Computed values

We ran GGA-PBEsol on tetragonal ordered GeS0.5Se0.5 [P4/mmm] and found that its formation energy is -0.26 eV per atom.
We ran PET-OMAD-S (machine-learned potential) on TaNbP2 [P-6m2] and found that its formation energy is -0.63 eV per atom.
We ran DFT-LDA on trigonal PtFeMn [P3m1] and found that its formation energy is 0.01 eV per atom.
When a freestanding sheet of Re3S4Se2 is calculated with SevenNet-0 (machine-learned potential), the formation energy is -0.39 eV per atom.
When tetragonal ZnSiAs2 [P4/mmm] is calculated with r²SCAN (remark: doubtful: it includes the strain energy of another functional's geometry), the formation energy is 0.53 eV per atom. In the lab, ZnSiAs2 (I-42d) shows a formation enthalpy of -92.9 kJ/mol.
We ran GGA-PBE on monoclinic WAs2 [C2/m] (remark: doubtful: it includes the strain energy of another functional's geometry) and found that its formation energy is -0.05 eV per atom.
When rhombohedral Mn2PBr [R3m] is calculated with MACE-MPA-0 (machine-learned potential) (remark: doubtful: it includes the strain energy of another functional's geometry), the formation energy is -0.14 eV per atom.
We ran WC on tetragonal In2AgGe2 [I41/amd] (remark: doubtful: it includes the strain energy of another functional's geometry) and found that its formation energy is 0.17 eV per atom.
When orthorhombic PdCoB [Fdd2] is calculated with GGA-PBE, the formation energy is -0.18 eV per atom.
When rhombohedral MnMgSSe [R3m] is calculated with GGA-PBE (remark: not the ground state; doubtful: it includes the strain energy of another functional's geometry), the formation energy is -0.86 eV per atom.
We ran PBE+U on tetragonal Rh5HfGd2B2 [P4/mbm] and found that its formation energy is -0.77 eV per atom.
We ran WC on tetragonal Sc2BGe2 [I4/mmm] and found that its formation energy is -0.14 eV per atom.
When cubic CoHfSi [F-43m] is calculated with GGA-PBE, the formation energy is -0.58 eV per atom.
When ZnVCrO4 [Imma] is calculated with GGA-PBEsol, the formation energy is -2.03 eV per atom.
When cubic CsPbBr3 [Pm-3m] is calculated with PET-OMAD-S (machine-learned potential), the formation energy is -1.39 eV per atom.
When TiAl [Pmmm] (Pmmm order) is calculated with PET-OMat-S (machine-learned potential), the formation energy is -0.22 eV per atom. Measurements on TiAl (P4/mmm) find a formation enthalpy of -72.81 kJ/mol.